Simulation summary

With HSEsol, we obtain for Sr8Hg8OS15 (P1) a theoretical E_gap with SO coupling of 3.15 eV, a calculated density of 5.05 g/cm3 and a formation energy with respect to competing phases of 96 meV per atom.
Calculations on Rb8Na16NbSb7Se32 (I-42m) with HSEsol yield a theoretical E_gap with SO coupling of 2.53 eV, a calculated density of 3.75 g/cm3 and a formation energy with respect to competing phases of 3 meV per atom.
Calculations on N48 Sb1 Sc15 W16 (R3, no. 146) with r2SCANh yield a theoretical E_gap with SO coupling of 0.92 eV, a calculated density of 7.92 g/cm3 and a formation energy with respect to competing phases of 85 meV per atom.
With r2SCANh, we obtain for Ba4MgSn11O16 (Pm) a theoretical E_gap with SO coupling of 2.52 eV, a calculated density of 5.68 g/cm3 and a formation energy with respect to competing phases of 105 meV per atom.
With HSE06, we obtain for Ba15Zr4Ti12SnO48 (R3m) a theoretical E_gap with SO coupling of 3.52 eV, a calculated density of 6.03 g/cm3 and a formation energy with respect to competing phases of 16 meV per atom.
With r2SCANh, we obtain for Ag1 F8 O40 Ti8 Tl7 W8 (Cm, no. 8) a theoretical E_gap with SO coupling of 3.83 eV, a calculated density of 6.43 g/cm3 and a formation energy with respect to competing phases of 28 meV per atom.
Calculations on B31 Ga1 N32 (Imm2, no. 44) with HSE06+D3 yield a theoretical E_gap with SO coupling of 5.64 eV, a calculated density of 2.47 g/cm3 and a formation energy with respect to competing phases of 83 meV per atom.
With HSEsol, we obtain for SrMg3Cd8Te12 (P1) a theoretical E_gap with SO coupling of 1.71 eV, a calculated density of 5.14 g/cm3 and a formation energy with respect to competing phases of 47 meV per atom.
With HSE06, we obtain for Al6 In17 O36 Sb1 (P1, no. 1) a theoretical E_gap with SO coupling of 1.61 eV.
With HSE06, we obtain for F40 Ge1 Mg7 Sb8 (P1, no. 1) a theoretical E_gap with SO coupling of 5.35 eV.
When Ca4Bi6O13 (Amm2) is measured, the band gap is 2.82 eV (powder, diffuse reflectance). Calculations on Ca4Bi6O13 (Amm2) with HSE06 yield a theoretical E_gap with SO coupling of 2.79 eV.
With r2SCANh, we obtain for Ge8 Mg15 N32 Pb1 Si8 (P1, no. 1) a theoretical E_gap with SO coupling of 2.23 eV, a calculated density of 4.21 g/cm3 and a formation energy with respect to competing phases of 104 meV per atom.
Calculations on BiIn7Se20 (Cm) with HSE06 yield a theoretical E_gap with SO coupling of 1.41 eV.
Calculations on Ag1 Al1 Cd2 Te4 (I-42m, no. 121) (temperature: 300, carriers: electrons, doping: 19) with r2SCAN's bands with HSE06's correction to the gap (with spin-orbit coupling) yield a theoretical E_gap with SO coupling of 1.57 eV.
Calculations on Mo15 O64 Se1 Zr8 (Cm, no. 8) with HSE06 yield a theoretical E_gap with SO coupling of 4.55 eV.
With HSE06, we obtain for O20 Sn1 Ti9 (C2/m, no. 12) a theoretical E_gap with SO coupling of 3.51 eV, a calculated density of 4.58 g/cm3 and a formation energy with respect to competing phases of 38 meV per atom.
With HSE06, we obtain for F64 Ge1 H16 Na16 Pt7 (C2/m, no. 12) a theoretical E_gap with SO coupling of 4.59 eV.
Calculations on O48 Pb15 Zn1 Zr16 (Imm2, no. 44) with HSE06 yield a theoretical E_gap with SO coupling of 3.74 eV and a calculated density of 7.76 g/cm3.
Calculations on Au7 O32 Sr20 Tl1 (I-42m, no. 121) with r2SCANh yield a theoretical E_gap with SO coupling of 2.78 eV, a calculated density of 7.06 g/cm3 and a formation energy with respect to competing phases of 15 meV per atom.
Calculations on ordered Zr0.875Ti0.125V2O7 (R-3, no. 148) with PBE0 yield a theoretical E_gap with SO coupling of 4.73 eV, a calculated density of 2.88 g/cm3 and a formation energy with respect to competing phases of 1 meV per atom.
Calculations on As32 Be7 Cd8 Si16 Zn1 (I-4, no. 82) with r2SCANh yield a theoretical E_gap with SO coupling of 1.82 eV, a calculated density of 4.69 g/cm3 and a formation energy with respect to competing phases of 41 meV per atom.
Calculations on Ag7 Al8 Cu1 O16 (P-6m2, no. 187) with HSE06 yield a theoretical E_gap with SO coupling of 2.75 eV, a calculated density of 6.15 g/cm3 and a formation energy with respect to competing phases of 16 meV per atom.
With r2SCANh, we obtain for Au7 Lu1 O32 Sr20 (I-42m, no. 121) a theoretical E_gap with SO coupling of 2.80 eV, a calculated density of 6.99 g/cm3 and a formation energy with respect to competing phases of 40 meV per atom.
Calculations on Ir6 O36 Sc17 Y1 (P1, no. 1) with r2SCANh yield a theoretical E_gap with SO coupling of 3.30 eV, a calculated density of 6.08 g/cm3 and a formation energy with respect to competing phases of 56 meV per atom.